PBEsol gives hexagonal Ti₂NBr (P6̄m2, no. 187) ((0001) biaxial strain, ε = -2%) (remark: without LO-TO splitting) a top zone-centre optical mode of 469 cm^-1.
r²SCAN predicts that rhombohedral Zr₂CH (R3̄m, no. 166) has a density of states within about 0.2 eV of the Fermi energy of 0.474 states/eV per atom and a Fermi velocity averaged over the Fermi surface of 4.460 10⁵ m/s.
r²SCAN predicts that hexagonal manganese telluride (P6₃/mmc, no. 194) has a highest spin moment of any atom of 4.029 μB. As measured, MnTe (P63/mmc) has an ordered moment of 5 μB (NiAs type, for Mn).
HSE06@PBE predicts that hexagonal Rb₅AgTe₃ (P6̄2m, no. 189) has a calculated minimum direct band gap of 1.828 eV.
r²SCAN predicts that hexagonal Li₂MgPb (P6₃/mmc, no. 194) ((101̄0) biaxial strain, ε = -1.2%) has a calculated bandgap energy of 0.0 eV.
PBEsol gives ilmenite-type magnesium metagermanate (R3̄, no. 148) a lattice parameter along the a axis of 4.962 angstrom, a c of 13.77 angstrom, a calculated density of 4.917 g/cm³ and a ⟨dNN⟩ of 1.903 angstrom. As measured, MgGeO3 (R-3) has a = 4.932, c = 13.723 Å (ilmenite, 40 K, X-ray powder diffraction) and a density of 4.97 g/cm³ (ilmenite).
PET-OMat-S (machine-learned potential) predicts that orthorhombic MgV₂O₄ (Imma, no. 74) (shear strain of +1.5% between the [100] and [001] directions) has an E_strain of 0.937 meV per atom and a tangential stress of 1.509 GPa.
r²SCAN gives trigonal InAlBN₃ (P3m1, no. 156) a me* of 0.27 m_0.